Calculated properties

| Crystal | Space group | Case | Theory | Remark | Result | experiment |
|---|---|---|---|---|---|---|
| ordered Zr0.2Ti0.8N | I4/m, no. 87 | - | PBE | - | near-Fermi-level density of states (DOS, window half-width ≈ 0.2 eV) 0.434 states/eV per atom | - |
| MoTiSe4 | P-6m2, no. 187 | -1% uniaxial strain parallel to [0001] | PBE+D3(BJ) | doubtful | near-Fermi-level density of states (DOS, window half-width ≈ 0.2 eV) 0.234 states/eV per atom | - |
| TaTiO4 | P-4m2, no. 115 | - | LDA | - | mass per unit volume 8.295 g/cm^3; average nearest-neighbor distance 1.972 Å; lattice constant a 3.436 Å; unit cell dimension c 4.965 Å; avg. NN distance at the Ti site (4 neighbors) 1.979 Å | - |
| Sn2Ag | I4/mmm, no. 139 | - | PBEsol | - | mean atomic volume 22.9 Å3/atom | - |
| Ni3Co5SiGe3 | P3m1, no. 156 | at p = 12 GPa | PBEsol | - | lattice constant a 3.874 Å; unit cell dimension c 9.706 Å; mass per unit volume 9.432 g/cm^3; average nearest-neighbor distance 2.292 Å; smallest first-neighbour distance of silicon 2.241 Å; longest Si bond length in the first coordination shell 2.559 Å | - |
| InNaClI | P4/mmm, no. 123 | - | PBEsol | - | mass per unit volume 3.778 g/cm^3; average nearest-neighbor distance 3.089 Å; lattice constant a 4.621 Å; unit cell dimension c 6.178 Å; avg. NN distance at the In site (6 neighbors) 3.208 Å | - |
| ordered Pt2Ge0.5Si0.5 | P-6, no. 174 | - | LAK | doubtful: it includes the strain energy of another functional's geometry | E_form -0.47 eV atom⁻¹ | - |
| Mg2Ge3O8 | P63mc, no. 186 | - | rigid-ion Morse (force field) | - | isotropic shear modulus μ (Hill approximation) 67.45 GPa; E_Hill 178.4 GPa; single-crystal elastic constant C11 359.0 GPa; single-crystal elastic constant C12 136.1 GPa; single-crystal elastic constant C13 96.34 GPa; single-crystal elastic constant C33 205.4 GPa | - |
| ordered Si0.5Ge0.5 | Pmma, no. 51 | (010)-plane biaxial strain: +2% | Tersoff (force field) | - | mean atomic volume 21.9 Å3/atom | - |
| ordered Sn0.3Ge0.4Si0.3 | Cm, no. 8 | (100)-plane biaxial strain: -1.6% | PET-MAD-S 1.6 (machine-learned potential) | - | mean atomic volume 25.0 Å3/atom | - |
| Pt3Ge | Pm-3m | on the lattice of Pt3Sn | SCAN | - | near-Fermi-level density of states (DOS, window half-width ≈ 0.2 eV) 0.404 states/eV per atom; avg. Fermi velocity v_F 3.242 10⁵ m/s | - |
| L10 PdMn | P4/mmm, no. 123 | - | PBE | not the ground state | directionally averaged resistivity–mean free path product 10.90 10⁻¹⁶ Ω m²; in-plane ρλ product 14.15 10⁻¹⁶ Ω m²; ρ_0 × λ (∥ c) 7.471 10⁻¹⁶ Ω m² | - |
| NbBa2ScO6 | Amm2, no. 38 | cell parameters taken from ScPb2NbO6 | r²SCAN | doubtful | electron band mass 1.85 mₑ | - |
| AlGa2ScO6 | R3, no. 146 | - | revTPSS | - | reciprocal of the direction-averaged inverse hole effective mass 2.051 mₑ | - |
| Ni2CoRuSi8 | P4/mmm, no. 123 | - | PBE | - | mean atomic volume 13.7 Å3/atom | - |
| wurtzite boron phosphide | P63mc, no. 186 | - | revPBE+D3(BJ) | - | single-crystal elastic constant C33 491.9 GPa; single-crystal elastic constant C44 138.8 GPa | - |
| RuSi | F-43m | - | PBEsol | - | calculated band gap 0.32 eV | RuSi (P213): band gap = 0.31 eV (activated resistivity) |
| VHfO4 | R-3m, no. 166 | - | SevenNet-0 (machine-learned potential) | - | compression modulus 256 GPa | - |
| Ni4Fe | C2/m, no. 12 | -0.8% uniaxial strain parallel to [100] | EAM (force field) | - | mean atomic volume 10.6 Å3/atom | - |
| scheelite-type thorium germanate | - | +1.5% biaxial strain in (001), no Poisson relaxation | PET-OMat-S (machine-learned potential) | - | elastic strain energy 7.313 meV per atom; average in-plane stress (σ_xx + σ_yy)/2 (tensile > 0) 5.819 GPa | - |
| WMoO5 | Amm2, no. 38 | - | PBEsol | - | E_form -2.09 eV atom⁻¹ | - |
| Zn7S6Se | Imm2, no. 44 | - | r²SCAN | - | lattice constant a 3.836 Å; lattice constant b 26.88 Å; unit cell dimension c 5.424 Å; mass per unit volume 4.329 g/cm^3; average nearest-neighbor distance 2.339 Å; smallest first-neighbour distance of zinc 2.327 Å | - |
| tantalum pentoxide | Pmmn, no. 59 | (100)-plane biaxial strain: -1.5% | PBE | - | reciprocal of the direction-averaged inverse hole effective mass 2.165 mₑ; elastic strain energy 8.005 meV per atom; average in-plane stress (σ_xx + σ_yy)/2 (tensile > 0) -6.402 GPa | - |
| HfMoSi | Pnma | - | PW91 | - | near-Fermi-level density of states (DOS, window half-width ≈ 0.4 eV) 0.437 states/eV per atom | - |